Simulation summary

Within DFT-PBE, the (11-20) surface plane of ScAuGa intermetallic (P63mc) (8.9 Å thick film) is found to have a surface energy σ of 1.3 J/m^2.
In the lab, PtBi2 (P31m) shows a = 6.571, c = 6.171 Å (trigonal layered, noncentrosymmetric P31m, single crystal, single-crystal X-ray diffraction). PtBi2 (P31m) was studied in DFT-r2SCAN, where its lattice parameter a equals 6.624 Å and its unit cell dimension c equals 6.345 Å.
C4Ge2Si5Sn (Pm) was studied in DFT-PBEsol, where its electronic density of states near the Fermi level (within about 0.4 eV) equals 0.194 states/eV per atom.
Within RPBE, the (110) surface plane of ZrS (zirconium sulfide) (P4/nmm) (7.7 Å thick film) is found to have an electronic density of states near the Fermi level (within about 0.2 eV) of 0.536 states/eV per atom.
The (001) surface plane of YNbO4 (yttrium niobium oxide) (P2/c) (10.6 Å thick film) was studied in DFT-PBE, where its surface energy σ equals 0.8 J/m^2.
A neutral O vacancy (next to 2 Ti) in Ba4Ti2PtO10 (Cmce) (34-atom cell, from the pure elements) was studied in DFT-PBEsol, where its E_f equals 5.9 eV.
Within DFT-PBE, the (100) surface of TaNiAl2 (I-4m2) (7.6 Å film) is found to have a surface energy σ of 1.8 J/m^2.
Within r2SCAN+rVV10, the (100) surface of VNbO4 (Imm2) (4.0 Å film) is found to have a calculated band gap of 1.0 eV.
Within RPBE, the (111) surface plane of Li2O (lithium oxide) (Fm-3m) (5.3 Å thick film) is found to have a surface energy σ of 0.5 J/m^2.
Within WC, BaPbSSe (R3m) is found to have a calculated band gap of 1.7 eV.
Within DFT-PBE, a neutral O vacancy (site 3 of 4) in Hf4SnGeSi2O16 (P-4m2) (24-atom cell, from the pure elements) is found to have an E_f of 3.3 eV.
Within SevenNet-0 (machine-learned potential), RuPt2RhNi2 intermetallic (C2) is found to have a volume per atom of 14 Å3/atom.
Within WC, the (0001) surface of Ru2Ir (P-3m1) (13.2 Å film) is found to have a calculated band gap of 0.0 eV.
O6S2Ti3Zr (C2/m) was studied in MACE-MPA-0+D3(BJ) (machine-learned potential), where its formation enthalpy equals -2.6 eV/atom.
A neutral vacancy on the antimony sublattice (VSb) (site 1 of 2) in Al5P3Sb2 (R3m) (40-atom supercell, elemental reference states) was studied in DFT-PBE (remark: doubtful), where its E_f equals 2.7 eV.
Within DFT-PBEsol, AsCs2PSi (Ima2) is found to have a hole effective mass (harmonic mean over directions) of 0.676 mₑ and an energy of mixing ΔE_mix (reference states: Cs2SiP2 and Cs2SiAs2, both in space group Ibam) of 2.435 meV per atom.
Within PBE0@PBE, AsCsSe2 (P21/c) is found to have a calculated max. energy gap near EF of 2.945 eV and a calculated occupied-unoccupied gap of 2.945 eV.
Within LAK, AlGaIn2O6 (aluminum gallium indium oxide) (R3) (remark: doubtful: it includes the strain energy of another functional's geometry) is found to have a formation enthalpy of -2.3 eV/atom.
A neutral vacancy on the titanium sublattice (VTi) in ZrTiN2 (zirconium titanium nitride) (R-3m) (28-atom host supercell) was studied in DFT-PBE, where its electronic density of states near the Fermi level (within about 0.4 eV) equals 0.297 states/eV per atom.
Within PW91, a sheet of GeS (remark: doubtful: it relaxed to a cell whose proportions differ from the given one's by over 8%) is found to have a conduction band minimum below the vacuum level of 3.4 eV.
Within DFT-PBE, Cs2LiGaCl6 (cesium lithium gallium chloride) (R-3m) is found to have a formation enthalpy of -1.9 eV/atom.
Within DFT-PBEsol, GeMgO4Zn (Imma) is found to have a formation enthalpy of -2.0 eV/atom.
Within DFT-PBEsol, neutral aluminum on the lithium site (AlLi) (next to 4 Al and 4 Li) in Li2AgAl intermetallic (F-43m) (32-atom host supercell) is found to have a mean outward NN displacement Δr around the defect of 0.020 Å and a displacement d_max of the most displaced host atom of 0.027 Å.
A neutral Br vacancy in NaYAsBr (P4/mmm) (32-atom cell) was studied in DFT-PBEsol, where its mean outward NN displacement Δr around the defect equals -0.063 Å and its displacement d_max of the most displaced host atom equals 0.130 Å.
AsGe2P (Cm) was studied in PET-OMAD-S+D3(BJ) (machine-learned potential), where its formation enthalpy equals 0.0 eV/atom.
Within PBE+D3(BJ), a 2D slab of NbS4Se2Sn2 (Cm) (1L) is found to have a cleavage energy Ecl of 0.4 J/m^2.
Within DFT-PBEsol, BaSrPI (R3m) is found to have a formation enthalpy of -1.5 eV/atom.
Within PET-MAD-S 1.6 (machine-learned potential), Cl substituting for Se in Cu3SSe2 (Cmcm) (1 in 12) is found to have an energy of substitution of 0.0 eV.
Within DFT (LDA), the (11-20) surface of GaAlSb2 (R3m) (8.7 Å film) is found to have an IP of 4.8 eV.
Within PET-OMat-S (machine-learned potential), the BGaNSb (11-20) surface (R3m) (7.0 Å thick film) is found to have a surface energy σ of 0.3 J/m^2.
Within DFT-PBEsol, Al2BN4Sc (P-42m) is found to have a volume per atom of 10 Å3/atom.
Within TPSS, a neutral Al vacancy (next to 4 As) in Al4PAs2Sb (P3m1) (32-atom cell) is found to have a highest spin magnetic moment among all atomic sites of 0.232 Bohr magnetons.